{"formula": "Mg₂Hg₂ZnS₅", "sg": "Cm, no. 8", "xc": "r²SCAN50", "calculated maximum gap around the Fermi energy [eV]": 4.758, "calculated E_gap (HOMO-LUMO) [eV]": 4.758}
{"formula": "alpha-vanadium(V) oxide", "sg": "Pmmn, no. 59", "xc": "RS-DDH", "calculated maximum gap around the Fermi energy [eV]": 3.769, "calculated E_gap (HOMO-LUMO) [eV]": 3.769, "lab value": "optical gap = 2.47 eV (orthorhombic alpha-V2O5, powder, UV-Vis absorption)"}
{"formula": "ordered CdSe₀.₅Te₀.₅", "sg": "Pmc2₁, no. 26", "case": "Sb_Se defect, 1 in 8", "xc": "GW (G0W0 from r²SCAN)", "calculated maximum gap around the Fermi energy [eV]": 0.526}
{"formula": "Mg₃Zn₃Se₄Te₂", "sg": "P3m1, no. 156", "case": "Sb_Te defect (site 1 of 2), 1 in 6", "xc": "HSE06", "remark": "doubtful: the cells may be in different spin or electronic states, so their differences needn't come from the stated change", "calculated maximum gap around the Fermi energy [eV]": 1.249, "total spin magnetic moment of the cell [μ_B]": 0.000, "maximum local spin moment [μ_B]": 0.000}
{"formula": "Pb6S2Se3Te", "sg": "P3m1", "xc": "HSE06", "calculated maximum gap around the Fermi energy [eV]": 0.884, "calculated E_gap (HOMO-LUMO) [eV]": 0.884}
{"formula": "Ba₄Ta₂O₉", "sg": "P6₃/m, no. 176", "xc": "GW (G0W0 from r²SCAN)", "calculated maximum gap around the Fermi energy [eV]": 5.548, "calculated E_gap (HOMO-LUMO) [eV]": 5.548}
{"formula": "MnNiSe₂O₈", "sg": "P3̄m1, no. 164", "xc": "r²SCAN+rVV10", "remark": "not the ground state", "calculated maximum gap around the Fermi energy [eV]": 2.123, "calculated E_gap (HOMO-LUMO) [eV]": 2.123}
{"formula": "LiHfPtAl", "sg": "F4̄3m, no. 216", "xc": "r2SCAN", "calculated maximum gap around the Fermi energy [eV]": 1.591, "calculated E_gap (HOMO-LUMO) [eV]": 1.591}
{"formula": "NaAg₂SbBr₆", "sg": "R3, no. 146", "case": "Na_Ag× defect (site 2 of 2), 30-atom cell", "xc": "HSE06", "calculated maximum gap around the Fermi energy [eV]": 3.375, "calculated E_gap (HOMO-LUMO) [eV]": 3.375}
{"formula": "YH₆Cu₃O₆Cl₃", "sg": "P3̄m1, no. 164", "case": "F_Cl defect (14-fold site), 1 in 6", "xc": "PBEsol", "remark": "not the ground state", "calculated maximum gap around the Fermi energy [eV]": 1.958, "calculated E_gap (HOMO-LUMO) [eV]": 0.247}
{"formula": "YInAlN₃", "sg": "P2₁, no. 4", "xc": "GW (G0W0 from HSE06)", "calculated maximum gap around the Fermi energy [eV]": 3.464, "calculated E_gap (HOMO-LUMO) [eV]": 3.464}
{"formula": "InAlPSb", "sg": "P222₁, no. 17", "xc": "LC-ωPBE", "remark": "doubtful: differences from other cells or methods may come from unequal k-meshes, smearings or other settings", "calculated maximum gap around the Fermi energy [eV]": 5.368, "calculated E_gap (HOMO-LUMO) [eV]": 5.368}
{"formula": "Ca₄O₃F₂", "sg": "C2/m, no. 12", "case": "N_O defect (6-fold site), 1 in 9", "xc": "HSE06", "calculated maximum gap around the Fermi energy [eV]": 2.393, "calculated E_gap (HOMO-LUMO) [eV]": 2.393, "total spin magnetic moment of the cell [μ_B]": 1}
{"formula": "Ca2SnGeSe4", "sg": "P2/m", "case": "Al substituting for Ge, 1 in 4", "xc": "PBEsol", "calculated maximum gap around the Fermi energy [eV]": 0.729, "calculated E_gap (HOMO-LUMO) [eV]": 0.000}
{"formula": "CaZrGeO₅", "sg": "P1̄, no. 2", "xc": "evGW0@PBEsol", "calculated maximum gap around the Fermi energy [eV]": 6.221, "calculated E_gap (HOMO-LUMO) [eV]": 6.221}
{"formula": "Zn4S2SeTe", "sg": "P-4m2", "case": "neutral Se vacancy, 32-atom cell", "xc": "LDA", "calculated maximum gap around the Fermi energy [eV]": 1.142, "calculated E_gap (HOMO-LUMO) [eV]": 1.142}
{"formula": "Ba₂IrZnO₆", "sg": "Fm3̄m, no. 225", "xc": "r2SCAN", "remark": "not the ground state", "calculated maximum gap around the Fermi energy [eV]": 0.400, "calculated E_gap (HOMO-LUMO) [eV]": 0.400}
{"formula": "Gd6MoO12", "sg": "R-3", "case": "N substituting for O (next to 4 Gd), 8.33% N", "xc": "HSE06", "remark": "doubtful", "calculated maximum gap around the Fermi energy [eV]": 2.320, "calculated E_gap (HOMO-LUMO) [eV]": 1.963, "total spin magnetic moment of the cell [μ_B]": 41, "maximum local spin moment [μ_B]": 6.840}
{"formula": "InGa₄Al₃Se₈", "sg": "P3m1, no. 156", "case": "In_Ga× defect (site 1 of 4), 64-atom cell", "xc": "PBEsol+D3(BJ)", "calculated maximum gap around the Fermi energy [eV]": 1.077, "calculated E_gap (HOMO-LUMO) [eV]": 1.077}
{"formula": "In₅Ga₃Se₅S₃", "sg": "Cm, no. 8", "xc": "r²SCAN+D3(BJ)", "calculated maximum gap around the Fermi energy [eV]": 1.054, "calculated E_gap (HOMO-LUMO) [eV]": 1.054}
{"formula": "Mg₂Si₂P₃As", "sg": "C2, no. 5", "case": "S_P defect (site 1 of 2), 16.7% S", "xc": "r2SCAN", "calculated maximum gap around the Fermi energy [eV]": 1.233, "calculated E_gap (HOMO-LUMO) [eV]": 0.000}
{"formula": "YCuF₆", "sg": "R3̄, no. 148", "xc": "LMBJ", "calculated maximum gap around the Fermi energy [eV]": 5.259, "calculated E_gap (HOMO-LUMO) [eV]": 4.498}
{"formula": "titanium dichloride", "case": "Zr_Ti defect in a sheet, 1 in 12", "xc": "r²SCAN+D3(BJ)", "calculated maximum gap around the Fermi energy [eV]": 1.037, "calculated E_gap (HOMO-LUMO) [eV]": 1.037}
{"formula": "Li₃IrO₄", "sg": "P1̄, no. 2", "case": "Na_Li defect (site 1 of 2), 1 in 18", "xc": "HSE06", "calculated maximum gap around the Fermi energy [eV]": 2.133, "calculated E_gap (HOMO-LUMO) [eV]": 2.133, "total spin magnetic moment of the cell [μ_B]": 0.000, "maximum local spin moment [μ_B]": 0.991}